Computed values

CaAg (Cmcm), on the lattice of YAg / HSE06 / theoretical band gap 0.00 eV
Ti5Pd (Cmmm) / LDA (VWN) / theoretical band gap 0.00 eV
monoclinic RbK2NaBr4 (P2/m), +3% biaxial strain in the (001) plane / LDA / theoretical band gap 3.63 eV
rock-salt hafnium nitride (Fm-3m), +0.8% uniaxial strain along [111] / vdW-DF3-opt1 / theoretical band gap 0.00 eV [experiment: unstrained HfN (Fm-3m): band gap = 0 eV (a metal, no gap)]